V2Ta3C5, film, in (100) orientation,, about 9 Å thick ({211} on the underlying cubic axes) by r²SCAN → calculated band gap 0.00 eV
TiCoAl [Cmcm], (010) surface, 10.4 Å film by HSE → calculated band gap 0.00 eV
Ru2CoAg [P3m1], (11-20) surface, 8.1 Å film by AM05 → calculated band gap 0.00 eV
Zn3Cu2Au4, film, in (001) orientation,, about 12 Å thick (on the ordered crystal's own axes), with Ag for the outermost Au by HISS → calculated band gap 0.00 eV
D019 InNi3, (0001)-oriented surface, 6.2 Å film by HSE12s → calculated band gap 0.00 eV; vs experiment: bulk InNi3 (P63/mmc): band gap = 0 eV (a metal, no gap)
ZnRh2Ca2 [C2/c], (100)-oriented surface, 14.1 Å film by PBEsol+DMFT → calculated band gap 0.00 eV
ZrSOI2 [P-1] by HSE06+D3 → calculated band gap 2.98 eV
Sn2Se3 [Pnma], (010)-oriented surface, 6.0 Å film by HSE03 (remark: doubtful: the cells may differ in a second way, such as a distortion that only some of them made, so their differences needn't come from the stated change) → calculated band gap 1.85 eV
KNO2 [P21/c], (001)-oriented surface, 13.4 Å film by r²SCAN → calculated band gap 2.82 eV
In2Sc3Te6 [C2/m], (110)-oriented surface, 17.8 Å film by HSE → calculated band gap 0.00 eV
SnTi4C2Se [P-6m2], (11-20)-oriented surface, 6.4 Å film by r²SCAN → calculated band gap 0.00 eV
Zn2CdSe3 [Cc], (010)-oriented surface, 6.1 Å film by HISS → calculated band gap 3.02 eV
Sc2BiY5O12 [P1] by HSE → calculated band gap 4.84 eV
CoTeI [Pmmn], freestanding sheet, 1 layer by HSE → calculated band gap 0.00 eV
Rh4ScY3Te4 [P-43m] by evGW0@r2SCAN → calculated band gap 0.74 eV
InSn2SbTe5 [Cmc21] by HSE12s → calculated band gap 1.07 eV
MgCd4Se5 [I-4], (100) surface, 14.4 Å film by HSE → calculated band gap 1.48 eV
AgCu3Pd6Sb2 [Cm] by HISS → calculated band gap 0.00 eV
YNaSSe [R3m], (11-20)-oriented surface, 6.0 Å film by r2SCAN+D3(BJ)-ATM → calculated band gap 1.86 eV
SrBaTe2 [R-3m] by GGA-PBEsol → calculated band gap 1.47 eV
MnSi2, film, in (001) orientation,, about 15 Å thick, with Ge for the outermost Si by HSE → calculated band gap 0.00 eV
Sc2TeSe [P-6m2] by GGA-PBEsol → calculated band gap 0.00 eV
AuBa3, film, in (11-20) orientation,, about 14 Å thick, with Ag for the outermost Au by HSE → calculated band gap 0.00 eV
Al3CuY2 [P63/mmc], (10-10)-oriented surface, 14.3 Å film by GGA-PBEsol → calculated band gap 0.00 eV